PdPtSbAs [P3m1] was studied in DFT (LDA), where its mean density of states in a window of roughly ±0.2 eV centred on E<sub>F</sub> equals 0.532 states/eV per atom and its mean carrier speed at the Fermi energy equals 6.259 10⁵ m/s.

Within DFT-HSE06, ordered ZnS<sub>0.5</sub>Se<sub>0.5</sub> [P-4m2] ((110)-plane biaxial strain: +2.4%) is found to have a calculated min. direct gap of 2.445 eV.

ordered Ga<sub>0.5</sub>Al<sub>0.5</sub>As<sub>0.25</sub>P<sub>0.75</sub> [Fmm2] (ε = +2% along [010], all other strain components zero) was studied in DFT-PBE, where its orientationally averaged effective hole mass (harmonic average) equals 0.234 m_0, its energy relative to the unstrained structure equals 3.789 meV per atom and its uniaxial stress σ (positive in tension) equals 2.769 GPa.

When Au (Fm-3m) is measured, the shear modulus is 27 GPa (fcc), the Young's modulus is 78 GPa (293 K), the C11 is 192.3 GPa (fcc, 298 K) and the C12 is 157 GPa (single crystal, 298 K, adiabatic). Au [Fm-3m] was studied in DFT-PBEsol, where its mean density of states in a window of roughly ±0.2 eV centred on E<sub>F</sub> equals 0.283 states/eV per atom, its mean carrier speed at the Fermi energy equals 13.38 10⁵ m/s, its G<sub>Hill</sub> equals 24.59 GPa, its Young's modulus (Voigt–Reuss–Hill average) equals 70.51 GPa, its single-crystal elastic constant C11 equals 195.1 GPa and its single-crystal elastic constant C12 equals 168.0 GPa.

Sr<sub>3</sub>Ru<sub>2</sub>MnO<sub>9</sub> [P6<sub>3</sub>mc] was studied in PBE+U, where its lattice parameter along the a axis equals 5.661 Å and its lattice parameter c equals 14.05 Å.

Within PBE+D3, ordered K<sub>1.5</sub>Na<sub>1.5</sub>Cu<sub>3</sub>As<sub>2</sub> [Cm] (remark: doubtful: it includes the strain energy of another functional's geometry) is found to have a heat of formation of -0.27 eV atom⁻¹.

hafnium germanate [I-4m2] (with the lattice vectors of HfTiO<sub>4</sub>) was studied in DFT-PBE, where its single-crystal elastic constant C33 equals 229.2 GPa, its single-crystal elastic constant C44 equals 50.56 GPa, its isotropic Poisson ratio (VRH) equals 0.326, its longitudinal acoustic velocity (polycrystalline average) equals 5.841 km s⁻¹, its S-wave velocity of the polycrystalline material equals 2.969 km s⁻¹ and its Debye temperature from elastic wave velocities equals 422.0 K.

When unstrained Ta3AlC2 (P63/mmc) is measured, the volume is 13.18 Å³/atom (293 K, diffraction). Within DFT-r2SCAN, Ta<sub>3</sub>AlC<sub>2</sub> [P6<sub>3</sub>/mmc] ((10-10)-plane biaxial strain: -2.4%) is found to have a volume of 12.8 Å^3/atom.

beta-pyrochlore CsW<sub>2</sub>O<sub>6</sub> ((001)-plane biaxial strain: -1.5%) was studied in DFT-PBEsol, where its calculated band gap equals 0.00 eV.

ordered Ga<sub>0.25</sub>Al<sub>0.75</sub>P<sub>0.75</sub>As<sub>0.25</sub> [Pmm2] was studied in DFT-PBE, where its heat of formation equals -0.54 eV atom⁻¹.

GeSiN<sub>2</sub>O [Cm] ((100)-plane biaxial strain: -2.25%) was studied in DFT-PBEsol, where its volume equals 12.4 Å^3/atom.

Within DFT (LDA), Mo<sub>6</sub>NiTe<sub>8</sub> [R-3] (with the lattice vectors of Mo<sub>6</sub>NiSe<sub>8</sub>) is found to have a mean density of states in a window of roughly ±0.4 eV centred on E<sub>F</sub> of 0.549 states/eV per atom.

Within DFT (LDA), titanium(IV) chloride [P2/c] ((001)-plane biaxial strain: -2.4%) is found to have a calculated band gap of 2.28 eV.

Within PBE+D3(BJ), ZrSnSe<sub>2</sub>Te<sub>2</sub> [P2/m] is found to have a volume of 28.4 Å^3/atom.

Within DFT-r2SCAN, tetragonal titanium hydride is found to have a mean density of states in a window of roughly ±0.2 eV centred on E<sub>F</sub> of 0.317 states/eV per atom.

In the lab, Pt (Fm-3m) shows a shear modulus of 61 GPa (fcc), a Young's modulus of 172 GPa (in tension), a C11 of 346.7 GPa (cubic, single crystal) and a C12 of 245.8 GPa (single crystal, 300 K, inelastic X-ray scattering). platinum was studied in DFT-PBE, where its mean density of states in a window of roughly ±0.2 eV centred on E<sub>F</sub> equals 1.875 states/eV per atom, its mean carrier speed at the Fermi energy equals 4.117 10⁵ m/s, its G<sub>Hill</sub> equals 53.40 GPa, its Young's modulus (Voigt–Reuss–Hill average) equals 149.6 GPa, its single-crystal elastic constant C11 equals 307.4 GPa and its single-crystal elastic constant C12 equals 220.9 GPa.

Within SCAN, cubic rubidium selenide (2 GPa) is found to have a calculated band gap of 2.35 eV.

Within DFT (LDA), Li<sub>2</sub>PdAg [Fm-3m] is found to have a mean density of states in a window of roughly ±0.2 eV centred on E<sub>F</sub> of 0.241 states/eV per atom and a mean carrier speed at the Fermi energy of 9.689 10⁵ m/s.

Within PBE+U, Sr2MnAlF9 [P21] is found to have a heat of formation of -3.82 eV atom⁻¹.

Within GFN1-xTB (tight binding), GeSi<sub>2</sub> [C2/m] (remark: without LO-TO splitting) is found to have a maximum zone-center phonon frequency (no LO-TO splitting) of 436 1/cm.

lithium aluminum oxide [P4<sub>1</sub>2<sub>1</sub>2] ((001)-plane biaxial strain: -0.8%) was studied in DFT-PBEsol, where its average electron effective mass equals 0.47 m_0.

Within DFT (LDA), TiAu<sub>2</sub> [I4/mmm] ((001)-plane biaxial strain: +0.8%) is found to have a magnetization M of 0.00 Bohr magnetons per atom.

TaSi<sub>3</sub>C<sub>2</sub>Ge<sub>2</sub> [Cmm2] (5 GPa) was studied in GFN1-xTB (tight binding), where its volume equals 14.9 Å^3/atom.

ordered PbHf<sub>0.5</sub>Zr<sub>0.5</sub>O<sub>3</sub> [R3m] was studied in DFT-PBE, where its lattice parameter along the a axis equals 5.906 Å, its lattice parameter c equals 14.73 Å, its ρ equals 8.735 g/cc, its mean nearest-neighbor separation equals 2.126 Å, its shortest Zr–X distance (X in the first shell) equals 2.049 Å and its longest Zr–X distance (X = first-shell neighbor) equals 2.199 Å.